First-principles data

anatase TiO2 [I41/amd], at 4.5 GPa by GFN1-xTB (tight binding) => volume per atom 9.8 Å^3/atom; vs measured: TiO2 (I41/amd) at ambient pressure: volume = 11.36 Å³/atom (diffraction)
ordered InSe<sub>0.5</sub>S<sub>0.5</sub>, 2D sheet, +1.2% in-plane biaxial strain by r²SCAN => computed minimum direct band gap 1.921 eV
Cs<sub>2</sub>ZrWCl<sub>6</sub> [No. 164] by GGA-PBE (remark: without LO-TO splitting) => ω<sub>max</sub>(Γ) 266 cm-1
YNiCu [Imma] by GGA-PBE (remark: doubtful) => lattice constant a 5.123 Å
Cs<sub>2</sub>BaSi<sub>4</sub> [No. 46] by GGA-PBE => ΔE<sub>f</sub> -0.12 eV per atom
zirconium(IV) oxide (ZrO<sub>2</sub>) [No. 137], +1.5% biaxial strain parallel to (110) by GW (G₀W₀@PBE) => computed minimum direct band gap 5.520 eV; vs measured: ZrO2 (tetragonal, P42/nmc): smallest direct gap = 5.87 eV (film, nanostructure, 5 nm layers in Al2O3 nanolaminate, Al2O3 absorption subtracted, optical transmission and reflection)
Cs2TeBrF6 [Fm-3m] by optB88-vdW => mean density of states in a window of roughly ±0.2 eV centred on E<sub>F</sub> 0.445 states/eV per atom
zinc-blende gallium bismide by r2SCAN+rVV10 => mean density of states in a window of roughly ±0.2 eV centred on E<sub>F</sub> 0.067 states/eV per atom
delafossite PdCoO2 [R-3m] by r²SCAN (remark: doubtful) => mean density of states in a window of roughly ±0.2 eV centred on E<sub>F</sub> 0.144 states/eV per atom
berlinite aluminium orthophosphate [No. 152] by HSE06@PBE => computed minimum direct band gap 7.573 eV
Ba2PCl [R-3m], +1.6% uniaxial strain along [11-20] by GGA-PBEsol => E<sub>strain</sub> 1.145 meV/atom, applied uniaxial stress (σ > 0 for tension) 0.714 GPa
Li<sub>2</sub>AgSn [No. 216] by RPBE => frequency of the lowest Γ-point optical mode (negative values denote imaginary frequencies) 117.1 cm-1
Ti2NF2I [Pmmm] by GGA-PBEsol => computed energy band gap 0.00 eV
NbMoO<sub>5</sub> [No. 38], P = 8 GPa by rev-vdW-DF2 => magnetization M 0.08 μ_B/atom
EuSnN<sub>2</sub> [No. 156], +1.6% biaxial strain parallel to (0001) by MACE-MPA-0 (machine-learned potential) => volume per atom 18.0 Å^3/atom
cubic CsPbBr3 [Pm-3m], +0.75% shear strain between [001] and [110] by LAK => average electron effective mass 0.26 m0
Laves phase CsBi<sub>2</sub> by AM05+SOC => computed energy band gap 0.00 eV; vs measured: band gap = 0 eV (a metal, no gap)
BaCl2 [P-3m1] by PBE+D3(BJ) => static ε<sub>r</sub> 6.4; vs measured: BaCl2 (Pnma): static permittivity = 9.81 (298 K)
GaB<sub>3</sub>N<sub>2</sub>Sb<sub>2</sub> [No. 25] by r²SCAN (remark: doubtful: it includes the strain energy of another functional's geometry) => ΔE<sub>f</sub> 0.49 eV per atom
In3AlO6 [R3] by GGA-PBEsol => average electron effective mass 0.19 m0
BiSbS3 [R3m] by r2SCAN+rVV10 => ΔE<sub>f</sub> -0.39 eV per atom
ordered Sn<sub>0.75</sub>Si<sub>0.25</sub>O<sub>2</sub> [No. 3] by MACE-MPA-0 (machine-learned potential) (remark: without LO-TO splitting) => ω<sub>max</sub>(Γ) 735 cm-1
diniobium pentoxide (Nb<sub>2</sub>O<sub>5</sub>) [No. 10] by LDA (remark: doubtful: it includes the strain energy of another functional's geometry) => ΔE<sub>f</sub> -3.03 eV per atom; vs measured: formation enthalpy = -454 kcal/mol (high-temperature form, 298 K)
Ga3AlAs4 [P3m1] by SevenNet-l3i5 (machine-learned potential) => ΔE<sub>f</sub> -0.38 eV per atom
ordered Sn<sub>0.75</sub>Si<sub>0.25</sub>Se<sub>2</sub> [No. 47] by HSE => computed energy band gap 0.00 eV
ordered In<sub>0.25</sub>Ga<sub>0.75</sub>P [No. 160], +0.8% biaxial strain parallel to (11-20) by GFN1-xTB (tight binding) => volume per atom 23.4 Å^3/atom
ordered SnS<sub>1.5</sub>Se<sub>0.5</sub> [No. 44], +0.75% biaxial strain parallel to (001) by PBE+D3(BJ) => volume per atom 24.5 Å^3/atom
chromium thiobromide (CrSBr), 2D sheet, uniaxial strain of -2.4% in the sheet plane, transverse to the shortest primitive vector by MS2 => ionization potential (IP) 6.43 eV
zinc-blende ZnS [No. 216], -1% biaxial strain parallel to (001) by GGA-PBEsol => E<sub>strain</sub> 1.290 meV/atom, mean in-plane stress σ<sub>∥</sub> (positive = tensile) -0.966 GPa
BaPbZr<sub>2</sub>O<sub>6</sub> [No. 123] by PET-OMat-S (machine-learned potential) => volume per atom 14.9 Å^3/atom
Pb<sub>3</sub>CdSn<sub>2</sub>Te<sub>6</sub> [No. 38], -3% biaxial strain parallel to (100) by GGA-PBE => E<sub>strain</sub> 24.43 meV/atom, mean in-plane stress σ<sub>∥</sub> (positive = tensile) -4.045 GPa
PbCdSSe [No. 123] by MACE-MPA-0 (machine-learned potential) => volume per atom 25.6 Å^3/atom